Computed values

r2SCAN gives HfZrRu2 (space group Fm-3m) an atomic volume of 17.1 Å^3/atom.

HSE06+D3 predicts that Pb₃SnTe₄ (space group P4/mmm) has a magnetic moment per atom of 0.00 μB per atom.

HSE06 predicts that AgAlGeTe₄ (space group I-4) has a theoretical direct band gap of 1.73 eV and a theoretical band gap including spin-orbit coupling of 0.96 eV.

G0W0@r2SCAN (with r2SCAN's spin-orbit coupling added) predicts that RbNbSBr₄ (space group C2) has a minimum vertical band gap from one-shot GW with spin-orbit coupling of 3.38 eV and a lowest direct bandgap relative to the fundamental bandgap (one-shot GW with spin-orbit interaction) of 0.17 eV.

r2SCAN predicts that the (110) cubic aluminum trifluoride surface has an E_surf of 1.03 J/m^2.

r2SCAN+D4 predicts that Hg₂SiO₄ (space group Fddd) has an exfoliation energy of 50.0 meV/Å².

the study of a defect (r2SCAN, against HSE06's band edges) predicts that Bi on S's site in CuSCN (space group P63mc) has a defect formation enthalpy at mid-gap EF under the growth conditions most favourable to the defect of 2.52 eV.

r2SCAN predicts that Ta2Mn (space group I4/mmm) has a compression modulus of 236 GPa.

r2SCAN gives AuTa₁₁N₁₂ (space group R32) a theoretical VBM–CBM gap of 0.00 eV.

G0W0@HSE06 gives CdGaSbTe (space group R3m) (start: HSE06) a lowest direct HSE06+G0W0 bandgap of 0.92 eV and a minimum direct gap minus fundamental gap (G0W0 on HSE06) of 0.00 eV.

HSE06 predicts that SnV₄O₁₂ (space group P2/c) has an atomic volume of 14.0 Å^3/atom.

HSE06 gives HoRhO₃ perovskite a K_HSE06 of 216 GPa, a modulus of rigidity from HSE06 of 84 GPa and a Young's modulus calculated with HSE06 of 223 GPa.

r2SCAN predicts that MnNi4Al3 (space group R-3m) has a minimum swap energy ΔE_swap over pairs of unlike atoms of 0.19 eV.

r2SCAN+rVV10 predicts that zinc tin arsenide (space group P-4m2) has a theoretical direct band gap of 0.15 eV. When ZnSnAs2 (I-42d) is measured, the band gap is 0.7 eV (polycrystal, thermal gap from Arrhenius slope of high-temperature conductivity).

r2SCAN predicts that Mg₇SnSb₈F₄₀ (space group P1) has an E_form of -2.94 eV/atom.

r2SCAN predicts that Ti₈C₄N (space group R-3m) has a calculated density of 4.67 g/cm3, a decomposition energy ΔEd (compound minus competing phases) of 15 meV/atom, an energy of cohesion of 6.60 eV/atom and a density of states at the Fermi level of 0.39 per eV per atom.

r2SCAN predicts that Mn₁₀Ge₃Si₃ (space group Amm2) has a site magnetic moment (max.) of 3.35 Bohr magnetons, a μ0M of 1.60 T, an unsigned degree of spin polarisation at EF of 16 % and an energy change from FM to the most stable non-FM ordering of 27 meV per magnetic atom.

r2SCAN+rVV10 gives NaSn2Te3 (space group Pnma) a calculated density of 5.74 g/cm3, a decomposition energy ΔEd (compound minus competing phases) of 9 meV/atom, an energy of cohesion of 3.08 eV/atom and a density of states at the Fermi level of 0.35 per eV per atom.

r2SCAN+rVV10 predicts that Al2Te5 (space group C2/m) has a calculated density of 5.05 g/cm3, a decomposition energy ΔEd (compound minus competing phases) of -8 meV/atom and an energy of cohesion of 3.24 eV/atom.

r2SCAN gives ZrSnTe4 (space group Cmc21) a shear elastic modulus of 13 GPa and a Young's modulus E of 31 GPa.

r2SCAN gives MgPd₂ (space group Pnma) an elongation ratio of the Wulff shape of 1.02, a flatness of the equilibrium crystal habit of 1.001, a dominant facet family's share of the equilibrium crystal shape (ECS) area of 26 %, a mean surface energy of the equilibrium morphology of 1.44 J/m^2, a formation energy ΔEf for a 5 nm crystallite of -0.420 eV/atom and a Wadell sphericity of the Wulff polyhedron of 0.94.

the study of adsorption in HSE06 (starting from r2SCAN's structures) gives the (0001) Nb₅Ge₃B surface (space group P6₃/mcm) a N adsorption energy (HSE06) of -1.71 eV.

PBE0 predicts that In2SiF6 (space group Fm-3m) has an E_form of -2.66 eV/atom.

r2SCAN+rVV10 gives Nd4As3S (space group I4/mmm) (remark: 100% if the elements aren't told apart) a dominant facet family's share of the equilibrium crystal shape (ECS) area of 67 %.

HSE06 gives gold(III) iodide (space group P2₁/c) a theoretical VBM–CBM gap of 0.83 eV.

r2SCAN predicts that the (111) LaB₅C surface (space group P4mm) has an E_surf of 0.88 J/m^2.

r2SCAN predicts that LiCu₂₄Al₇ (space group Imm2) has an E_form of -0.18 eV/atom.

r2SCAN predicts that WRh₃₁ (space group Pm-3m) has a calculated density of 12.72 g/cm3, a decomposition energy ΔEd (compound minus competing phases) of 12 meV/atom, an energy of cohesion of 5.53 eV/atom and a density of states at the Fermi level of 1.19 per eV per atom.

r2SCAN gives CaLaFeSnO₆ (space group Pc) an atomic volume of 12.4 Å^3/atom.

r2SCAN gives Mg₄Ni (space group I4/m) a shear elastic modulus of 32 GPa and a Young's modulus E of 79 GPa.

r2SCAN predicts that the (100) Mg₃Cu₃Ga₈ surface (space group Immm) has a vacuum work function of 4.33 eV.

r2SCAN gives RbLi₂PTe₄ (space group I-42m) an electronic contribution to the dielectric constant from r2SCAN of 5.94.